Zr₅SSe₉ (space group P3m1), (0001)-plane biaxial strain: -1%; HSE06+D3; calculated band gap: 0.84 eV
Rh3Ni (space group R-3m); MACE-MPA-0 (machine-learned potential); lowest optical phonon at the zone centre (negative if imaginary): 92.29 cm⁻¹
Y₂Mn₂Ga₂B (space group C2/m), (100)-plane biaxial strain: -0.5%; PBEsol; density of states within about 0.2 eV of the Fermi level: 0.594 states/eV per atom; energy relative to the unstrained cell: 0.536 meV/atom; mean in-plane stress, positive in tension: -1.084 GPa
BaAg₂C₂O₆ (space group P3̄); DD-r2SCANH; calculated smallest direct gap: 6.238 eV
CrAu₅ (space group C2/m), +2% strain applied along the [001] axis; PBEsol+DMFT; largest lasting moment of a d shell in the paramagnet: 4.430 μB; largest instantaneous moment of a d shell: 4.499 μB
anatase HfO₂; PET-OMAD-S+D3(BJ) (machine-learned potential); volume: 13.6 Å³ per atom; vs observed: HfO2 (P21/c): volume 11.53 Å³/atom (diffraction)
Hf2Zr2NbS10 (space group P3m1), at 1 GPa; rev-vdW-DF2; density of states within about 0.4 eV of the Fermi level: 0.215 states/eV per atom
VSi (space group P2₁3); PET-OMat-S (machine-learned potential); shear modulus (Hill average): 61.88 GPa; Young's modulus (Hill average): 165.3 GPa; elastic constant C11: 293.0 GPa; elastic constant C12: 104.8 GPa; elastic constant C44: 46.45 GPa; Poisson's ratio (Hill average): 0.336